{"compound": "niobium diselenide (NbSe2)", "space_group": "P63/mmc", "system": "nanosheet, thickness 1 layer", "method": "LDA", "work function Φ [eV]": 5.77, "experimental value": "NbSe2 (P63/mmc): work function 5.9 eV"}
{"compound": "Ta3Nb5", "space_group": "Pmmm", "method": "r²SCAN", "heat of formation [eV per atom]": 0.00}
{"compound": "Hf2ZrWC4 (010) surface", "space_group": "C2/m", "system": "t_film = 6.4 Å", "method": "PET-MAD-S 1.6 (machine-learned potential)", "surface energy [J m-2]": 3.23}
{"compound": "Nb2MoN3", "space_group": "P-6m2", "system": "C_{N} (next to 3 Mo and 3 Nb), site fraction 1/12", "method": "GGA-PBEsol", "average DOS within approximately ±0.4 eV of the Fermi level [states/eV per atom]": 0.245}
{"compound": "TiSn2S6", "space_group": "C2/m", "method": "PBE+D3(BJ)", "heat of formation [eV per atom]": -0.76}
{"compound": "TiW4Ru5", "space_group": "P4/mmm", "method": "optB88-vdW", "average DOS within approximately ±0.4 eV of the Fermi level [states/eV per atom]": 0.881}
{"compound": "Au2Ag (010) surface", "space_group": "Immm", "system": "t_film = 8.2 Å", "method": "LDA", "remark": "doubtful: it includes the strain energy of another functional's geometry", "surface energy [J m-2]": 1.37}
{"compound": "Ag2PdO2 (010) surface", "space_group": "Immm", "system": "t_film = 4.6 Å", "method": "MACE-MPA-0 (machine-learned potential)", "surface energy [J m-2]": 0.64}
{"compound": "ThFe4Al8", "space_group": "C2/m", "system": "Fe_{Al} (q = 0) (14-fold site), 26-atom supercell, elemental reference states", "method": "r²SCAN", "formation enthalpy [eV]": 0.56}
{"compound": "RbAg4In6", "space_group": "P-6m2", "method": "rev-vdW-DF2", "average DOS within approximately ±0.4 eV of the Fermi level [states/eV per atom]": 0.343}
{"compound": "β-Ge3N4", "space_group": "P63/m", "system": "neutral N vacancy (site 1 of 2), 28-atom cell, Ge-rich", "method": "GGA-PBE", "remark": "doubtful: it includes the strain energy of another functional's geometry", "formation enthalpy [eV]": 2.46}
{"compound": "In2Bi", "space_group": "P63/mmc", "system": "v_{Bi} (q = 0), In-rich environment, 36 atoms per supercell", "method": "PET-OMAD-S (machine-learned potential)", "formation enthalpy [eV]": 0.71}
{"compound": "ordered Mg0.4Hg0.2Zn0.4Te (11-20) surface", "space_group": "R3m", "system": "t_film = 6.8 Å", "method": "RPBE", "remark": "doubtful: it includes the strain energy of another functional's geometry", "surface energy [J m-2]": 0.21}
{"compound": "wurtzite cadmium selenide", "method": "GGA-PBEsol", "lattice parameter along the a axis [Å]": 4.308, "c [Å]": 7.030, "volumetric mass density [g cm⁻³]": 5.624, "average nearest-neighbour interatomic distance [Å]": 2.636, "smallest interatomic separation [Å]": 2.636, "experimental value": "a = 4.3 Å (hexagonal, point group 6mm, single crystal), density 5684 kg/m³ (hexagonal 6mm)"}
{"compound": "MgZn2O3", "space_group": "Cm", "system": "v_{O} (q = 0) (site 4 of 6), 36-atom supercell, elemental reference states", "method": "GGA-PBEsol", "remark": "doubtful: it includes the strain energy of another functional's geometry", "formation enthalpy [eV]": 4.44}
{"compound": "Sb2SSeI2", "space_group": "Pmn21", "system": "Mg_{Sb} (3-fold site), site fraction 1/8", "method": "r2SCAN+D3(BJ)", "remark": "doubtful: it includes the strain energy of another functional's geometry", "substitution energy E_sub [eV]": -1.16}